PBEsol gives cuprite Cu2O (pressurized to 10 GPa) a lattice constant a of 4.140 Å, a density of 6.697 g/cm³, a mean distance to the nearest neighbour of 1.793 Å, a shortest distance from O to its first shell of neighbours of 1.793 Å, a longest distance from O to its first shell of neighbours of 1.793 Å and a change in volume of -6.373 %. In the lab, Cu2O (Pn-3m) at ambient pressure shows a density of 6.14 g/cm³ (298 K). In the lab, Cu2O (cuprite, Pn-3m) at ambient pressure shows a = 4.27 Å (299 K).

PBEsol predicts that rutile RhO2 (-3% (110) biaxial strain) has a lattice constant a of 4.440 Å, a lattice constant c of 2.986 Å, a density of 7.619 g/cm³, a mean distance to the nearest neighbour of 1.905 Å, a shortest distance from Rh to its first shell of neighbours of 1.872 Å and a longest distance from Rh to its first shell of neighbours of 1.955 Å. Experimentally, unstrained RhO2 (rutile, P42/mnm) has a = 4.489, c = 3.09 Å. Experimentally, unstrained RhO2 (tetragonal, P42/mnm) has a density of 7.2 g/cm³ (298 K).

PBEsol gives B2 ZrRu in Pm-3m (at 2 GPa) a lattice constant a of 3.221 Å, a density of 9.554 g/cm³, a mean distance to the nearest neighbour of 2.790 Å, a shortest distance from Zr to its first shell of neighbours of 2.790 Å, a longest distance from Zr to its first shell of neighbours of 2.790 Å and a change in volume of -0.981 %. When ZrRu (Pm-3m) at ambient pressure is measured, a = 3.253 Å (diffraction).

PBEsol predicts that ordered Si0.5Ge0.25Sn0.25 in P-4m2, tetragonal (-2% (001) biaxial strain) has a lattice constant a of 3.993 Å, a lattice constant c of 5.883 Å, a density of 4.381 g/cm³, a mean distance to the nearest neighbour of 2.448 Å, a shortest distance from Ge to its first shell of neighbours of 2.415 Å and a longest distance from Ge to its first shell of neighbours of 2.415 Å.

r2SCAN predicts that Zr2NbCN2 in I4mm has a lattice constant a of 3.228 Å, a lattice constant c of 13.72 Å, a density of 7.327 g/cm³ and a mean distance to the nearest neighbour of 2.243 Å.

PBEsol gives InGaPAs in P3m1 a lattice constant a of 4.068 Å, a lattice constant c of 6.705 Å, a density of 5.019 g/cm³ and a mean distance to the nearest neighbour of 2.431 Å.

r2SCAN gives YPtSb in F-43m a lattice constant a of 6.585 Å, a density of 9.438 g/cm³ and a mean distance to the nearest neighbour of 2.851 Å. When it is measured, a = 6.532 Å (powder).

PBEsol predicts that B2PSb in R3m, rhombohedral (uniaxial [0001] strain of -3%) has a lattice constant a of 3.467 Å, a lattice constant c of 16.48 Å, a density of 5.062 g/cm³, a mean distance to the nearest neighbour of 2.008 Å, a shortest distance from B to its first shell of neighbours of 1.897 Å and a longest distance from B to its first shell of neighbours of 2.224 Å.

PBEsol predicts that HfSiO4 in I41/amd, tetragonal (pressurized to 6 GPa) has a lattice constant a of 6.520 Å, a lattice constant c of 5.930 Å, a density of 7.130 g/cm³, a mean distance to the nearest neighbour of 1.699 Å, a shortest distance from Si to its first shell of neighbours of 1.621 Å and a longest distance from Si to its first shell of neighbours of 1.621 Å. Measurements on HfSiO4 (hafnon, I41/amd) at ambient pressure find a = 6.573, c = 5.964 Å and a density of 6.97 g/cm³ (calculated from X-ray cell, synthetic).

PBEsol predicts that NiCu2Al in F-43m, cubic has a lattice constant a of 5.702 Å, a density of 7.625 g/cm³ and a mean distance to the nearest neighbour of 2.469 Å.

PBEsol predicts that AlB2-type NbB2 (pressurized to 2 GPa) has a lattice constant a of 3.090 Å, a lattice constant c of 3.279 Å, a density of 7.013 g/cm³, a mean distance to the nearest neighbour of 1.997 Å, a shortest distance from B to its first shell of neighbours of 1.784 Å and a longest distance from B to its first shell of neighbours of 1.784 Å. Experiment gives NbB2 (hexagonal, P6/mmm) at ambient pressure a density of 7000 kg/m³. Experiment gives NbB2 (ε, AlB2 type, P6/mmm) at ambient pressure a = 3.089, c = 3.3 Å.

PBEsol gives AuCu3-type YIn3 in Pm-3m, cubic (pressurized to 4 GPa) a lattice constant a of 4.483 Å, a density of 7.989 g/cm³, a mean distance to the nearest neighbour of 3.170 Å, a shortest distance from In to its first shell of neighbours of 3.170 Å, a longest distance from In to its first shell of neighbours of 3.170 Å and a change in volume of -5.347 %. In the lab, YIn3 (Pm-3m) at ambient pressure shows a = 4.593 Å.

PBEsol predicts that AlN (pressurized to 5 GPa) has a lattice constant a of 3.091 Å, a lattice constant c of 4.939 Å, a density of 3.331 g/cm³, a mean distance to the nearest neighbour of 1.877 Å, a shortest distance from Al to its first shell of neighbours of 1.877 Å and a longest distance from Al to its first shell of neighbours of 1.889 Å. Measurements on AlN (2H, P63mc) at ambient pressure find a density of 3.26 g/cm³. Measurements on AlN (hexagonal, P63mc) at ambient pressure find a = 3.11, c = 4.979 Å.

PBEsol predicts that O3-NaCoO2 in R-3m, rhombohedral has a lattice constant a of 2.890 Å, a lattice constant c of 15.38 Å, a density of 5.100 g/cm³ and a mean distance to the nearest neighbour of 2.023 Å. Measurements on it find a = 2.886, c = 15.587 Å (O3-type layered, 300 K, hexagonal setting, synchrotron powder XRD).

PBEsol gives Ba2ZnWO6 in Fm-3m, cubic (pressurized to 4 GPa) a lattice constant a of 8.019 Å, a density of 7.984 g/cm³, a mean distance to the nearest neighbour of 2.122 Å, a shortest distance from W to its first shell of neighbours of 1.922 Å, a longest distance from W to its first shell of neighbours of 1.922 Å and a change in volume of -2.580 %. Experimentally, Ba2ZnWO6 (Fm-3m) at ambient pressure has a = 8.118 Å (diffraction).

PBEsol predicts that antifluorite Mg2Sn in Fm-3m, cubic has a lattice constant a of 6.742 Å, a density of 3.627 g/cm³, a mean distance to the nearest neighbour of 2.919 Å, a shortest distance from Mg to its first shell of neighbours of 2.919 Å and a longest distance from Mg to its first shell of neighbours of 2.919 Å. When Mg2Sn (Fm-3m) is measured, a = 6.763 Å (fluorite type) and the density is 3.6 g/cm³ (cubic, 298 K).

PBEsol predicts that YNi2B2C in I4/mmm, tetragonal has a lattice constant a of 3.502 Å, a lattice constant c of 10.32 Å, a density of 6.292 g/cm³, a mean distance to the nearest neighbour of 1.847 Å, a shortest distance from C to its first shell of neighbours of 1.493 Å and a longest distance from C to its first shell of neighbours of 1.493 Å. Measurements on it find a = 3.529, c = 10.538 Å (300 K).

PBEsol gives Cd2ZnTe3 in I-4m2 a lattice constant a of 4.487 Å, a lattice constant c of 19.11 Å, a density of 5.812 g/cm³ and a mean distance to the nearest neighbour of 2.728 Å.

PBEsol gives B2AsSb in R3m, rhombohedral (+4.5% (11-20) biaxial strain) a lattice constant a of 3.656 Å, a lattice constant c of 18.19 Å, a density of 5.318 g/cm³, a mean distance to the nearest neighbour of 2.166 Å, a shortest distance from B to its first shell of neighbours of 2.128 Å and a longest distance from B to its first shell of neighbours of 2.374 Å.

PBEsol gives rutile IrO2 (pressurized to 9 GPa) a lattice constant a of 4.431 Å, a lattice constant c of 3.150 Å, a density of 12.04 g/cm³, a mean distance to the nearest neighbour of 1.938 Å, a shortest distance from O to its first shell of neighbours of 1.938 Å and a longest distance from O to its first shell of neighbours of 1.977 Å. In experiments on IrO2 (P42/mnm) at ambient pressure, the density is 11.7 g/cm³. In experiments on IrO2 (rutile, P42/mnm) at ambient pressure, a = 4.51, c = 3.15 Å.

PBEsol predicts that AlAs has a lattice constant a of 5.685 Å, a density of 3.684 g/cm³, a mean distance to the nearest neighbour of 2.462 Å, a shortest distance from As to its first shell of neighbours of 2.462 Å and a longest distance from As to its first shell of neighbours of 2.462 Å. When AlAs (F-43m) is measured, a = 5.66 Å (cubic, single crystal, 300 K) and the density is 3.717 g/cm³ (zincblende, 300 K).

PBEsol predicts that Rb in Im-3m has a lattice constant a of 5.566 Å, a density of 1.646 g/cm³, a mean distance to the nearest neighbour of 4.820 Å and a shortest distance from Rb to another atom of 4.820 Å. Measurements on it find a = 5.62 Å (bcc, equilibrium value at absolute zero) and a density of 1.53 g/cm³ (bc cubic, 293 K).

PBEsol predicts that RhPtNiAl3 in P4mm, tetragonal has a lattice constant a of 2.935 Å, a lattice constant c of 9.108 Å, a density of 9.261 g/cm³ and a mean distance to the nearest neighbour of 2.542 Å.

PBEsol gives CuAu-ordered Ga2PAs in P-4m2 (+0.75% biaxial strain in the (001) plane) a lattice constant a of 3.952 Å, a lattice constant c of 5.508 Å, a density of 4.735 g/cm³, a mean distance to the nearest neighbour of 2.394 Å, a shortest distance from Ga to its first shell of neighbours of 2.380 Å and a longest distance from Ga to its first shell of neighbours of 2.438 Å.